Simulation summary

| Compound | Space group | System | Functional | Remark | Volume per atom [Å^3/atom] | lab value |
|---|---|---|---|---|---|---|
| intermetallic Rh8Cu | I4/mmm, no. 139 | - | DFT-PBEsol | - | 13.3 | - |
| NiTiO3 (nickel titanium oxide) | R32, no. 155 | -4.5% biaxial strain in the (0001) plane | SevenNet-l3i5 (machine-learned potential) | not the ground state | 9.8 | unstrained NiTiO3 (R-3): volume 10.11 Å³/atom (diffraction) |
| intermetallic CuNiPt6 | I4/mmm, no. 139 | - | DFT-PBEsol | - | 14.0 | - |
| ordered Ge0.75Si0.25 | P21/m, no. 11 | -1% biaxial strain in the (001) plane | DFT-r2SCAN | - | 21.7 | - |